Calculated properties

formula	space group	case	functional	remark	result	measured
In6Al2Sb3As5	R3m	-	DFT-PBEsol	-	volume 29.2 Å³/atom	-
CaCoIn	Pnma	on the lattice of CaRhIn	DFT (r2SCAN)	-	net magnetic moment 0.56 μB/atom	-
Cd4ZnSeTe4	R3m	-	AM05	-	mean electron effective mass 0.06 m_e	-
HfNi2Si2	I4/mmm	+1.5% uniaxial strain along [100]	LAK	-	density of states within about 0.2 eV of the Fermi level 0.479 states/eV per atom	-
ramsdellite titanium dioxide	Pnma	-	DD-r2SCANH	-	calculated smallest direct gap 4.636 eV	TiO2 (anatase, I41/amd): smallest direct gap 3.98 eV (experiment quoted from earlier work)
CaPb3Ge2O8	C2	-	r2SCAN+SOC	-	mean electron effective mass 1.25 m_e	-
LaFe4Al8	I4/mmm	-	PBEsol+DMFT	-	largest lasting moment of a d shell in the paramagnet 1.076 μB; largest instantaneous moment of a d shell 1.967 μB; mass enhancement of the quasiparticles 2.730	-
C10H22MnN4O16P4	P-1	at 2.5 GPa	SOGGA	doubtful	mean electron effective mass 6.26 m_e	-
SiSn	Cm	-1% biaxial strain in the (001) plane	PET-OMat-S (machine-learned potential)	-	energy relative to the unstrained cell 1.889 meV/atom; mean in-plane stress, positive in tension -1.023 GPa	-
Si3Se4	C2/m	-	DFT (r2SCAN)	-	density 4.492 g/cm³; mean distance to the nearest neighbour 2.549 Å; lattice constant a 14.24 Å; lattice constant b 3.628 Å; lattice constant c 6.387 Å; β of the conventional cell 116.3 °	-
Pd3Al	Pm-3m	-	DFT-PBEsol	-	elastic constant C44 96.43 GPa; Poisson's ratio (Hill average) 0.350; longitudinal speed of sound in a polycrystal 5.237 km/s; transverse speed of sound in a polycrystal 2.513 km/s; elastic Debye temperature 347.0 K	-
moissanite-6H (silicon carbide)	-	-	DFT (r2SCAN)	-	calculated smallest direct gap 3.543 eV	SiC (cubic, F-43m): smallest direct gap 6.0 eV (300 K)
Hf4Pt3Co	Pm	-	DFT (r2SCAN)	-	elastic Debye temperature 228.3 K	-
Ti3GeN2	P6_3/mmc	-1.5% biaxial strain in the (11-20) plane	MACE-MPA-0 (machine-learned potential)	-	volume 11.6 Å³/atom	-
Na2PtC6N6	P-31m	+1% biaxial strain in the (0001) plane	DFT (r2SCAN)	-	volume 17.0 Å³/atom	-
PbSiOSe2	P2_12_12_1	-	hybrid DFT (HSE06)	-	bulk modulus 33 GPa	-